Crystal	Space group	System	Functional	Remark	Result	experiment
InHg2AgSe4	I-42m	-	PBEsol+D3(BJ)	doubtful: it includes the strain energy of another functional's geometry	formation energy -0.2 eV per atom	-
NaTiFeBiO6	R3	-	LDA	doubtful: it includes the strain energy of another functional's geometry	energy of mixing from NaFe2BiO6 and NaTi2BiO6 in the R3 structure 44.60 meV/atom	-
Sn6AuNi5	R-3	-1.5% (0001) biaxial strain	r²SCAN+SOC	-	density of states within about 0.4 eV of the Fermi level 0.454 states/eV per atom	-
CsLi2As	Pmmn	-	DD-RSH-CAM	-	computed band gap 1.8 eV	-
HfMg2O4	Fd-3m	-	PBEsol	-	lowest optical phonon at the zone centre (negative if imaginary) 120.6 cm⁻¹; mean lattice thermal conductivity at 300 K 17.77 W/(m K); mean lattice thermal conductivity at 300 K with a single isotope of each element 18.02 W/(m K)	-
ilmenite-type nickel titanate	-	uniaxial strain ∥ [1-100]: +3%	PBEsol	not the ground state	lowest optical phonon at the zone centre (negative if imaginary) 190.1 cm⁻¹	-
SrCa2LaIr	P4/mmm	-	LDA	-	volume 34 Å³ per atom	-
Zn7HgS7Se	P3m1	-	PBEsol	-	lowest optical phonon at the zone centre (negative if imaginary) 17.69 cm⁻¹	-
KCsAs2O4	C2	-	r²SCAN+D3(BJ)	-	hole mass (harmonic mean over directions) 3.023 m_e	-
Cd3Mg3S5Te	P3m1	-	r²SCAN+SOC	-	volume 25 Å³ per atom	-
ZrTaCGe	P-6m2	-	rev-vdW-DF2	-	formation energy -0.7 eV per atom	-
MoPtS2Te2	P3m1	-	HSE06	-	magnetic moment 0.4 μB per atom	-
ZnAu	R-3m	4 + 4 superlattice	r2SCAN	-	volume 16 Å³ per atom	ZnAu (Pm-3m): volume 15.48 Å³/atom (diffraction)
In2AuAg	P-3m1	at the lattice parameters of PdAuIn2	r2SCAN	-	density of states within about 0.2 eV of the Fermi level 0.381 states/eV per atom; mean Fermi velocity 11.14 10⁵ m/s; Drude plasma energy (mean over directions) 8.262 eV; Drude plasma energy (in the basal plane) 8.613 eV; Drude plasma energy (along c) 7.510 eV; resistivity times mean free path, ρλ (mean over directions) 8.889 10⁻¹⁶ Ω m²	-
Ga3Al2BAs6	P3m1	+1.6% biaxial strain in the (0001) plane, other dimensions held	HSE06	-	computed band gap 0.6 eV	-
Pb4STe3	C2/m	-	r2SCAN	without LO-TO splitting	highest zone-center phonon 155 cm⁻¹	-
NiYSb	F-43m	-2.4% (001) biaxial strain	LDA	-	energy relative to the unstrained cell 19.24 meV/atom; mean in-plane stress, positive in tension -6.750 GPa	-
Zr2CO	P4mm	-	vdW-DF2	-	formation energy -1.8 eV per atom	-
VTa2C	P63/mmc	-	HSE06	-	formation energy -0.3 eV per atom	-
AlCa3	P4/mmm	at the lattice parameters of Ca3Mg	r2SCAN	doubtful	density of states within about 0.2 eV of the Fermi level 1.215 states/eV per atom	-
NiSe2 (nickel diselenide)	P-3m1	-	rVV10	-	volume 19 Å³ per atom	NiSe2 (Pa-3): volume 17.67 Å³/atom (diffraction)
BaY2O4 (barium yttrium oxide)	Fd-3m	-	r2SCAN	without LO-TO splitting	highest zone-center phonon 565 cm⁻¹	-
Pd2HfAl	P4/mmm	at the lattice parameters of MgHfPd2	PBEsol	-	resistivity times mean free path, ρλ (in the basal plane) 8.749 10⁻¹⁶ Ω m²; resistivity times mean free path, ρλ (along c) 8.927 10⁻¹⁶ Ω m²	-
BiScKCsS4	P2/m	-	r2SCAN	-	density 4.288 g/cm³; mean distance to the nearest neighbour 2.834 Å; lattice constant a 7.031 Å; lattice constant b 3.985 Å; lattice constant c 7.986 Å; β of the conventional cell 106.4 °	-